Simulation summary

At the DFT-r2SCAN level, NaHo4S5 (Immm) shows a density of 6.73 g/cm³, an energy above competing phases of 1 meV/atom and a states at Fermi level of 0.29 per eV per atom.

According to r2SCAN with independent particles and r2SCANh's gap, ZnInGaTe<sub>4</sub> (I-4, #82) (gap: own, wavelength: 589, thickness: 500) has a spread of the onset of absorption between polarisations of 0.05 eV, an absorption coefficient at 589 nm of 2.20 per μm, a limiting solar efficiency of a film 500 nm thick of 22.0 % and an electronic permittivity by independent particles of 8.33.

According to DFT-r2SCAN, Na<sub>2</sub>SrO<sub>2</sub> (P-3m1, #164) has a lattice thermal conductivity along a at 300 K by the Boltzmann equation in r2SCAN of 5.62 W/(m K), a lattice thermal conductivity along b at 300 K by the Boltzmann equation in r2SCAN of 5.62 W/(m K), a lattice thermal conductivity along c at 300 K by the Boltzmann equation in r2SCAN of 3.96 W/(m K), a free path beyond which half of the heat is carried at 300 K by the Boltzmann equation in r2SCAN of 31.8 nm, a mean lattice thermal conductivity with one isotope of each element at 300 K by the Boltzmann equation in r2SCAN of 5.07 W/(m K) and a share of the heat-carrying phonons' scattering that is by four-phonon collisions at 300 K by the Boltzmann equation in r2SCAN of 7.2 %.

According to DFT-HSE06, Hg2SnSiAs4 (I-4) has a magnetic moment of 0.00 μB per atom.

At the r2SCAN, with independent particles level, Ba<sub>3</sub>Pd<sub>4</sub>Tl<sub>4</sub> (Immm, #71) shows a film's extinction coefficient k at 365 nm of 2.59 and a film's refractive index n at 365 nm of 1.73.

At the DFT-r2SCAN level, Al2Ti5N3 (R-3m) shows a bulk modulus of 182 GPa.

According to r2SCAN+U, Fe<sub>2</sub>P<sub>2</sub>O<sub>7</sub> (P2<sub>1</sub>/c, #14) has a bulk modulus of 121 GPa.

At the DFT-r2SCAN level, a (010)-oriented surface of CaZn<sub>3</sub>O<sub>4</sub> (Cm, #8) shows an ionization energy of 4.94 eV.

According to r2SCAN+rVV10, Sr<sub>3</sub>Al<sub>2</sub>P<sub>4</sub> (C2/c, #15) has a density of 3.30 g/cm³, an energy above competing phases of -50 meV/atom and a cohesive energy of 4.25 eV/atom.

At the r2SCAN+rVV10 level, InSiSe3 (P-31m) shows a static dielectric constant of 13.3.

At the HSE06 with spin-orbit coupling, on the junction's k-mesh level, CdBeTe<sub>2</sub> (Pna2<sub>1</sub>, #33) shows a computed band gap of the junction's crystal, with spin-orbit coupling of 2.41 eV.

At the r2SCAN+rVV10 level, CuTh<sub>4</sub>Se<sub>3</sub> (I4/mmm, #139) shows a magnetic moment of 0.00 μB per atom.

At the r2SCAN+rVV10 level, Ag3Te2 (P-421m) shows a shear modulus of 9 GPa and a Young's modulus of 26 GPa.

At the r2SCAN+rVV10 level, InS (P6<sub>3</sub>/mmc, #194) shows a volume of 26.3 Å³ per atom. As measured, InS (Pnnm) has a volume of 23.29 Å³/atom (diffraction).

At the DFT-r2SCAN level, K<sub>3</sub>PS<sub>4</sub> (Pnma, #62) shows a volume of 27.2 Å³ per atom. Experiment gives it a volume of 26.93 Å³/atom (diffraction).

At the DFT-r2SCAN level, a (211)-oriented surface of B2 HfCo shows a work function of 3.79 eV.